Calculated properties

NbMoNi4Al2 (space group P4/mmm), +4.5% shear strain between [001] and [100] by AM05 → density of states within about 0.2 eV of the Fermi energy 0.637 states/eV per atom, strain energy 9.135 meV/atom, shear stress σs 5.037 GPa
HT-clinoenstatite MgSiO3, uniaxially strained by -0.5% along [100] by RPBE → computed energy band gap 4.8 eV; vs measured: unstrained MgSiO3 (enstatite, Pbca): band gap = 8.8 eV (300 K, normal-incidence specular reflectance)
W2Mo2Se3STe4, two-dimensional crystal, biaxially strained in plane by +1.5% by HSE06@PBE → computed smallest direct gap 1.577 eV
Ga3Al2As5 (space group I-4m2) by PBE0 → computed smallest direct gap 1.991 eV; vs measured: Al0.40Ga0.60As (alloy, F-43m): band gap = 1.92 eV (film, 296 K, band-edge photoluminescence peak energy, composition by AES)
WTi4C5 (space group R-3m), uniaxially strained by +2.4% along [0001] by PET-OMat-S (machine-learned potential) → strain energy 7.167 meV/atom, σ (uniaxial, tension positive) 9.500 GPa
tetragonal SrRuO3 (space group I4/mcm), +0.5% equibiaxial strain in (110) by PBEsol → density of states within about 0.2 eV of the Fermi energy 0.531 states/eV per atom, DOS spin polarization near EF -19.12 %, maximum local spin moment 1.127 μB, strain energy 0.540 meV/atom, average in-plane stress (tensile positive) 1.793 GPa; vs measured: unstrained SrRuO3 (perovskite, Pnma): ordered moment = 1.4 μB (for Ru, neutron diffraction)
GeBi2S4, two-dimensional crystal by HSE06 (remark: doubtful) → electron affinity 6.0 eV
VHf2NbC4 (space group Pmmm), -2% biaxial strain in the (001) plane by PBEsol → density of states within about 0.2 eV of the Fermi energy 0.361 states/eV per atom, strain energy 18.16 meV/atom, average in-plane stress (tensile positive) -13.01 GPa
Fe3PtNi8 (space group Pmmm) by r2SCAN → V/N 11 Å3/atom
CrNbSe4 (space group Cmmm) by PBE → net spin moment 0.4 μB per atom
HfZr3Se8 (space group C2/m) by PBEsol → V/N 21 Å3/atom
In (space group R-3m) by PBEsol → V/N 25 Å3/atom; vs measured: In (I4/mmm): volume = 26.02 Å³/atom (diffraction)
Hf2WMo2C5 (space group R-3m) by PBE → computed energy band gap 0.0 eV
Ta2MoN3 (space group P3) by r2SCAN → formation energy per atom -1.0 eV per atom
MgCu3O4 (space group P3m1) by SevenNet-0 (machine-learned potential) (remark: without LO-TO splitting) → highest Γ-point phonon frequency 522 cm⁻¹
TiSi2O6 (space group C222), +0.75% equibiaxial strain in (001) by r2SCAN → hole eff. mass (directional harmonic avg.) 2.148 m_e, strain energy 0.493 meV/atom, average in-plane stress (tensile positive) 0.843 GPa